Pb2Cd2SnS5 (R3m)
functional: PBEsol
computed E$_{gap}$: 0.4 eV

CaTiO$_{3}$ (calcium titanium oxide) (Pm-3m), on the lattice of SrTiO3
functional: GW (G₀W₀@PBE)
computed E$_{gap}$: 3.3 eV
experiment: unstrained CaTiO3 (perovskite, Pnma): band gap 3.56 eV

HfZrN2 (P4/mmm), +1.6% biaxial strain in the (001) plane, other dimensions held
functional: WC
computed E$_{gap}$: 0.0 eV

InI (indium iodide) (Cmcm), -1.6% uniaxial strain along [010]
functional: HSE06@PBE
computed E$_{gap}$: 1.6 eV

TiSiO4 (F-43m), at 1.5 GPa
functional: GW (G₀W₀@PBE)
computed E$_{gap}$: 7.2 eV

Li2Co3F8 (R-3m)
functional: LDA+U
computed E$_{gap}$: 0.0 eV

Cu$_{3}$NbS$_{2}$Se$_{2}$ (Cmm2), +1% biaxial strain in the (001) plane
functional: GW (G₀W₀@PBE)
computed E$_{gap}$: 2.3 eV

Ta$_{2}$O$_{5}$ (tantalum oxide) (Cmmm)
functional: GLLB-SC
computed E$_{gap}$: 4.5 eV
experiment: Ta2O5 (Amm2): band gap 4.0 eV (powder, diffuse reflectance)

ZrTiSe$_{4}$ (zirconium titanium selenide), sheet, +1% biaxial strain in its plane
functional: GFN1-xTB (tight binding)
computed E$_{gap}$: 0.0 eV

YScGaN3 (P3m1)
functional: GW (G₀W₀@LDA)
computed E$_{gap}$: 1.8 eV

HfZr$_{2}$TiO$_{8}$ (hafnium zirconium titanium oxide) (Cmm2), -4.5% biaxial strain in the (001) plane
functional: GW (G₀W₀@PBEsol)
computed E$_{gap}$: 4.6 eV

Mg2SiGeO6 (Cm), +3.38% shear strain between [010] and [100]
functional: HSE06@PBE
computed E$_{gap}$: 5.3 eV

ZrPtSi (zirconium platinum silicide) (F-43m), -1.5% biaxial strain in the (001) plane
functional: LDA (VWN)
computed E$_{gap}$: 1.3 eV

NaLiIr$_{2}$O$_{4}$ (sodium lithium iridium oxide) (P2/m)
functional: GW (G₀W₀@PBE)
computed E$_{gap}$: 2.6 eV

SiO2 (P6422), -2.4% biaxial strain in the (11-20) plane
functional: PBE
computed E$_{gap}$: 7.0 eV
experiment: unstrained SiO2 (amorphous, fused silica): band gap 8.9 eV

Ge$_{2}$NbSi$_{2}$TaTi$_{2}$ (Pmm2), +2% biaxial strain in the (010) plane
functional: r2SCAN+rVV10
computed E$_{gap}$: 0.0 eV

BiGe$_{2}$Sb$_{3}$Te$_{8}$ (Cm), at 3 GPa
functional: HSE03
computed E$_{gap}$: 0.0 eV

Pb3ZrTi2O9 (P4mm), +1.6% uniaxial strain along [001]
functional: PBE0
computed E$_{gap}$: 3.9 eV

In3GaP3As (Pmm2), +1.2% biaxial strain in the (001) plane
functional: HSE06@PBE
computed E$_{gap}$: 1.1 eV

MgZnCl$_{4}$ (magnesium zinc chloride) (C2/m), +1.2% biaxial strain in the (100) plane
functional: PBE+D3(BJ)
computed E$_{gap}$: 4.3 eV

Li2TaNbO6 (P4mm)
functional: PBE0@PBE
computed E$_{gap}$: 4.4 eV

TaNbS3Se (P3m1), +1.6% biaxial strain in the (0001) plane
functional: LDA (VWN)
computed E$_{gap}$: 0.0 eV

In4Ga2PAs5 (P3m1), at 1.5 GPa
functional: PBEsol
computed E$_{gap}$: 0.0 eV

CoSi (cobalt silicide) (P6$_{3}$/mmc)
functional: PBE
computed E$_{gap}$: 0.0 eV

ZrGeSiO6 (P2), at 10 GPa
functional: WC
computed E$_{gap}$: 4.8 eV

RuCo$_{3}$Si$_{4}$ (ruthenium cobalt silicide) (R3), -1% biaxial strain in the (0001) plane
functional: LDA
computed E$_{gap}$: 0.0 eV

Y3Sc2Ga3N8 (Cm)
functional: r²SCAN
computed E$_{gap}$: 1.8 eV

CuAu-ordered GaInP$_{2}$
functional: GW (G₀W₀@PBEsol)
computed E$_{gap}$: 1.5 eV
experiment: GaInP2 (phase not stated): band gap 1.83 eV (p-type)

Ge$_{2}$N$_{4}$Si (Cc), +1.5% biaxial strain in the (001) plane, other dimensions held
functional: PBEsol
computed E$_{gap}$: 2.2 eV

anti-Ruddlesden-Popper Ba$_{4}$OSb$_{2}$, -3% uniaxial strain along [110]
functional: PBE+D3(BJ)
computed E$_{gap}$: 0.8 eV

In2Ga2SeSTe2, two-dimensional crystal
functional: PBEsol
computed E$_{gap}$: 1.5 eV

Ge2CO2, sheet, +1.5% biaxial strain in its plane
functional: PBE0@PBE
computed E$_{gap}$: 3.8 eV